Calculated properties

formula	symmetry	functional	atomic volume [A^3/atom]	measured
hexagonal YSc₂Be₃Al₃Si₃C₉	P6₃	r²SCAN	10.7	-
tetragonal BeGe₂P₂	P-4m2	r²SCAN+rVV10	18.4	-
hexagonal ScSiCN	P6₃mc	r²SCAN	11.2	-
monoclinic Bi₂O₃ (bismuth trioxide)	Cm	r²SCAN	15.8	Bi2O3 (P-421c): volume = 16.91 Å³/atom (diffraction)
orthorhombic Bi₂VO₅	Pbcn	HSE06	13.8	-
tetragonal Zn₃O₂	I-4m2	r²SCAN	12.4	-
monoclinic ScWAs₃	Cm	r²SCAN+rVV10	18.4	-
orthorhombic Y₅C₃As	Pbam	r²SCAN	19.8	-
monoclinic Mg₃MnScN₄	P2/m	r²SCAN	11.9	-
cubic PbMg₂O₄	Fd-3m	r²SCAN	11.9	-
cubic AlTi₂O₄	Fd-3m	r²SCAN+U	10.6	-
monoclinic Ag₂TeO₂	P2₁	r²SCAN+rVV10	16.3	-